Simulation summary

Q: What does rVV10 give for an atomically thin sheet of tetragonal Fe1 Mn1 S2 (P4̄m2) (2L) (remark: doubtful)?
A: The average distance from each atom to its closest neighbor is 2.278 Å, the distance between the outermost atomic planes is 7.751 Å and the mean interlayer spacing ⟨d⟩ is 5.154 Å.

Task: estimate the optB88-vdW result for a tetragonal Sc5 Se4 Si1(100) slab (I4/m) (film thickness 8.6 Å).
Answer: work function 3.45 eV

Q: What does WC give for monoclinic Cd1 Se1 Te5 Zn5 (Cm)?
A: The calculated largest energy gap near the Fermi level is 0.966 eV and the calculated HOMO-LUMO gap is 0.966 eV.

Q: What does SCAN give for an iridium dopant on a sulfur site in rhombohedral Ga1 S1 (R3̄m) (on 1 of 14 sublattice sites) (remark: doubtful: it includes the strain energy of another functional's geometry)?
A: The substitution energy E_sub is 4.04 eV.

Task: estimate the r2SCAN result for an orthorhombic Au3 Yb1(100) slab (Pmmn) (film thickness 7.4 Å) (remark: doubtful).
Answer: mean density of states in a window of roughly ±0.2 eV centred on EF 2.922 states/eV per atom

Task: estimate the PBE0-1/3 result for a germanium dopant on a nitrogen site (next to 3 Al and 1 In) in tetragonal Al4 In1 N5 (I4̄) (on 1 of 20 sublattice sites) (remark: doubtful).
Answer: calculated largest energy gap near the Fermi level 2.290 eV
When Al0.8In0.2N (alloy, P63mc) is measured, the band gap is 4.24 eV (film, along c, 300 K, spectroscopic ellipsometry).

Q: What does HSE12 give for Mg2Zn6SeSTe6 (Cm)?
A: The calculated band gap is 2.52 eV.

Task: estimate the HSE06 result for a zirconium dopant on a hafnium site (10-fold site) in rhombohedral Hf1 Ni1 Si1 (R3̄m) (Zr doping level: 8.33%) (remark: doubtful: the cells may differ in a second way, such as a distortion that only some of them made, so their differences needn't come from the stated change).
Answer: lattice constant a 4.098 Å and cell length c 40.28 Å